Simulation summary

According to rev-vdW-DF2, a 2D sheet of α-GeS (number of layers: 3) has an ionization potential of 5.10 eV. Measurements on GeS (orthorhombic (GeS-type, Pnma)) find an ionisation energy of 5.7 eV (photoemission).
At the PBE level, the (11-20) face of CuPt-ordered GaP0.5As0.5 (6.0 Å slab) shows a calculated band gap of 0.41 eV. Experimentally, bulk GaP0.5As0.5 (alloy, F-43m) has a band gap of 2.05 eV.
At the PBEsol level, a (001) film of TiRuGe (about 12 Å thick (on the ordered crystal's own axes), with W for the outermost Ti) shows a mean distance to the nearest neighbour of 2.584 Å, a height between the outermost atoms of 9.992 Å and a distance from a replaced site to the nearest atom of the rest of the film of 2.525 Å.
At the PBE level, the (11-20) surface of Ti2PBr (space group P-6m2) (10.0 Å film) shows a surface energy of 0.90 J/m2.
According to r²SCAN, neutral Va_Li in Li1 Mn1 Pd2 (space group Fm-3m) (32-atom supercell) has a density of states within about 0.4 eV of the Fermi level of 0.245 states/eV per atom, a spin polarisation near the Fermi level of -6.21 % and a largest spin moment on one atom of 4.074 μB.
According to SevenNet-l3i5 (machine-learned potential), the (11-20) face of Pd1 Zn1 (space group R-3m) (4.2 Å slab) has a surface energy of 1.44 J/m2.
According to PBE, the (111) face of Al3 Ni1 (space group Pm-3m) (6.7 Å slab) has a density of states within about 0.2 eV of the Fermi level of 0.479 states/eV per atom.
At the PBEsol level, the (11-20) surface of PtSTe (space group P3m1) (5.8 Å film) shows a mean distance to the nearest neighbour of 2.431 Å, a distance between the film's outermost nuclei of 3.753 Å and a shortest distance between two atoms of 2.303 Å.
At the PBE level, Ge1 N8 Si2 Sn3 (space group Pm) (remark: doubtful) shows a hole mass (harmonic mean over directions) of 1.788 m_e.
According to PET-MAD-S 1.6+D3(BJ) (machine-learned potential), Ga_Cd (site 4 of 4) in Cd4 Mg1 Se3 Te2 (space group Cm) (sublattice concentration 1/12) has a substitution energy of 0.66 eV.
At the SevenNet-0 (machine-learned potential) level, neutral Va_Na (site 3 of 4) in Au1 Cu1 Na6 O4 (space group Cmmm) (48-atom supercell, elemental reference states) shows a formation energy of 1.88 eV.
According to WC, the (11-20) surface of CoAg (space group R-3m) (5.4 Å film) has a magnetic moment of 0.89 μB/atom.